Computed values

Calculations on C [Fd-3m] with DFT-PBE (remark: without LO-TO splitting) yield a highest zone-center phonon frequency of 1291 cm-1. Measurements on it find a highest zone-centre phonon of 1332 cm⁻¹ (diamond, single crystal, T2g, Raman).
With DFT-PBE, we obtain for Zr3Si5C8 [P3m1, No. 156] (uniaxially strained by +2% along [0001]) a lattice constant a of 3.247 Å, a lattice constant c of 22.47 Å, a density of 4.130 g/cm³, a mean distance to the nearest neighbour of 1.972 Å, a shortest distance from C to its first shell of neighbours of 1.890 Å and a longest distance from C to its first shell of neighbours of 2.123 Å.
With PET-OMat-S (machine-learned potential), we obtain for MnPt5Ni6 [P4/mmm] (+1% biaxial strain in the (001) plane) an energy relative to the unstrained cell of 1.808 meV/atom and a mean in-plane stress, positive in tension of 2.141 GPa.
Calculations on NbP [F-43m] with WC yield a volume of 21 Å³/atom.
Calculations on fcc Cu with GFN1-xTB (tight binding) yield a longitudinal speed of sound in a polycrystal of 3.565 km/s, a transverse speed of sound in a polycrystal of 1.537 km/s and an elastic Debye temperature of 214.6 K. Experiment gives Cu (Fm-3m) a longitudinal speed of sound of 5.01 km/s (approximate), a transverse speed of sound of 2325 m/s (298 K, annealed) and a Debye temperature of 343 K (low-temperature value).
With PBE+D3(BJ), we obtain for BiSbSeTe2 [R3m, No. 160] (+2.4% (0001) biaxial strain) a lattice constant a of 4.346 Å, a lattice constant c of 28.72 Å, a density of 7.052 g/cm³, a mean distance to the nearest neighbour of 3.040 Å, a shortest distance from Sb to its first shell of neighbours of 3.016 Å and a longest distance from Sb to its first shell of neighbours of 3.035 Å.
Calculations on SnSb [P4/mmm, No. 123] (ε = +1.5% along [110], all other strain components zero) with DFT-PBE (remark: without LO-TO splitting) yield a highest zone-center phonon frequency of 104 cm-1.
With DFT-PBEsol, we obtain for orthorhombic LaScO3 [Pnma, No. 62] (+2% (001) biaxial strain) a longest distance from Sc to its first shell of neighbours of 2.137 Å and a strain normal to the (001) plane of -1.697 %.
With vdW-DF-cx, we obtain for ordered Mg0.5Zn0.5O [R-3m, No. 166] (biaxially strained by -4.5% in the (0001) plane, cell otherwise fixed) a computed smallest direct gap of 3.551 eV. Experimentally, Mg0.5Zn0.5O (alloy, P63mc) has a band gap of 4.5 eV (film).
With AM05, we obtain for ZrMnNi2 [Amm2] a density of states within about 0.2 eV of the Fermi level of 0.785 states/eV per atom, a mean Fermi velocity of 2.540 10⁵ m/s, a spin polarisation near the Fermi level of -8.25 % and a largest spin moment on one atom of 3.478 μB.
Calculations on cubic ScF3 with DFT (r2SCAN) yield a volume of 17 Å³/atom. When it is measured, the volume is 16.15 Å³/atom (300 K, diffraction).
Calculations on Ga3Sb2As [P3m1, No. 156] with DFT-PBE yield a volume of 28 Å³/atom.
Calculations on Rh2Ni [P-3m1, No. 164] with DFT (r2SCAN) yield a density of states within about 0.2 eV of the Fermi level of 1.334 states/eV per atom, a mean Fermi velocity of 3.925 10⁵ m/s, a spin polarisation near the Fermi level of -6.58 % and a largest spin moment on one atom of 0.887 μB.
Calculations on an isolated sheet of InAsS4 (isotropic in-plane strain of +4%) with DFT-PBE yield an energy relative to the unstrained cell of 26.96 meV/atom and a mean in-plane stress, positive in tension of 2.739 N/m.
Calculations on Y2Ru2GeSi [Pmn21] with DFT-PBE yield a lattice constant a of 4.364 Å, a lattice constant b of 7.035 Å, a lattice constant c of 7.214 Å, a density of 7.207 g/cm³, a mean distance to the nearest neighbour of 2.640 Å and a shortest distance from Ge to its first shell of neighbours of 2.539 Å.
Calculations on FeNi2O4 [Fd-3m] (-2.25% biaxial strain in the (001) plane, other dimensions held) with SevenNet-0 (machine-learned potential) yield an energy relative to the unstrained cell of 10.92 meV/atom and a mean in-plane stress, positive in tension of -8.459 GPa.
With DFT (r2SCAN), we obtain for Ga3AlIn2N6 [P31m, No. 157] a hole mass (harmonic mean over directions) of 0.435 m_e.
Calculations on MnFe2CoGe2 [P3m1, No. 156] with DFT (LDA) yield a net magnetic moment of 0.7 μB/atom.
Calculations on an isolated sheet of SnTe with SevenNet-l3i5 (machine-learned potential) yield a formation energy of -0.2 eV/atom.
With PET-OMat-S (machine-learned potential), we obtain for IrNi3Sn4 [R3m, No. 160] a volume of 17 Å³/atom.
With PET-OMAD-S (machine-learned potential), we obtain for LiLaW2O8 [I-4, No. 82] (biaxially strained by -3% in the (001) plane, cell otherwise fixed) an energy relative to the unstrained cell of 12.75 meV/atom and a mean in-plane stress, positive in tension of -5.683 GPa.
With DFT (r2SCAN), we obtain for Ni3Cu3Al2 [R-3m, No. 166] (lattice fixed to that of Ni3Cu3Sn2) a density of states within about 0.2 eV of the Fermi level of 0.566 states/eV per atom.
Calculations on MnCoNi2 [Pmmm] (-1% uniaxial strain along [001]) with PW91 yield a density of states within about 0.4 eV of the Fermi level of 1.191 states/eV per atom and a largest spin moment on one atom of 2.845 μB.
Calculations on Ge2SbGaTe5 [P3m1] (+3% biaxial strain in the (0001) plane) with rev-vdW-DF2 yield an energy relative to the unstrained cell of 9.357 meV/atom and a mean in-plane stress, positive in tension of 1.714 GPa.